Y2Si2O7 (P21/m), W substituting for Y, 1 in 8
functional: HSE06 hybrid DFT
computed widest gap near the Fermi level: 3.373 eV
computed gap between filled and empty levels: 3.373 eV
net spin moment of the cell: 3 μB

Pd5PtAl2 (I4/mmm)
functional: MACE-MPA-0 (machine-learned potential)
remark: doubtful: the cell and its end members may not have kept one structure
energy of mixing from Pt3Al and Pd3Al in the Pm-3m structure: -7.946 meV/atom

NaAuI4O12 (P1)
functional: HSE06 hybrid DFT
lattice constant a: 5.719 Å
lattice constant b: 7.099 Å
lattice constant c: 8.254 Å
experiment: a = 5.479, b = 7.045, c = 8.195 Å (293 K, X-ray diffraction, on the paper's own axes)

rhombohedral MgScS2 (R-3m)
functional: DFT (PBEsol)
remark: without LO-TO splitting
highest zone-center phonon: 309 cm⁻¹

hexagonal Ni3GeTe2 (P63/mmc), 2D sheet, 1-layer slab
functional: r2SCAN+D3(BJ)
formation energy: -0.18 eV per atom

MnAlTe4 (P2/m), sheet, 2 layers
functional: PBEsol+DMFT
largest lasting moment of a d shell in the paramagnet: 3.228 μB
largest instantaneous moment of a d shell: 3.436 μB

tetragonal Co2WSi2 (I4/mmm), (100) surface plane, 7.0 Å thick layer
functional: r2SCAN meta-GGA
mean distance to the nearest neighbour: 2.279 Å
distance between the film's outermost nuclei: 5.669 Å
shortest distance between two atoms: 2.151 Å

tetragonal yttrium tetraboride (YB4) (P4/mbm)
functional: TPSS
density of states within about 0.4 eV of the Fermi level: 0.112 states/eV per atom

AlICl6 (P21), Te substituting for Cl (site 6 of 6), 1 in 24
functional: mTASK
net spin moment of the cell: 1.003 μB
largest spin moment on one atom: 0.576 μB

D019 MoIr3, (10-10) surface plane, 14.2 Å thick layer
functional: N12
remark: doubtful: it includes the strain energy of another functional's geometry
surface energy: 3.16 J/m²

trigonal TaMo2N3 (P-31m), (10-10) surface plane, 4.3 Å thick layer
functional: HSE06 hybrid DFT
computed band gap: 0.00 eV

orthorhombic Pd3As2 (Ibam), (010) surface plane, 10.2 Å thick layer
functional: DFT (PBEsol)
surface energy: 0.80 J/m²

Sn3GeSi12 (Cm), neutral Sn-on-Si antisite (site 5 of 12), 32-atom cell, from the pure elements
functional: DFT-LDA
remark: doubtful: it includes the strain energy of another functional's geometry
formation energy: 0.51 eV

tetragonal Ba2Ca2SbBiS (I4mm)
functional: r2SCAN meta-GGA
formation energy: -1.59 eV per atom

hexagonal PtPd (P-6m2), neutral Pt monovacancy (V_Pt), cell size N_atoms = 36
functional: optPBE-vdW
density of states within about 0.4 eV of the Fermi level: 1.711 states/eV per atom

NaCl-type indium phosphide, substitutional Te on the P site (Te_P), substitution level 1/27
functional: DFT (PBEsol)
remark: doubtful
density of states within about 0.4 eV of the Fermi level: 0.401 states/eV per atom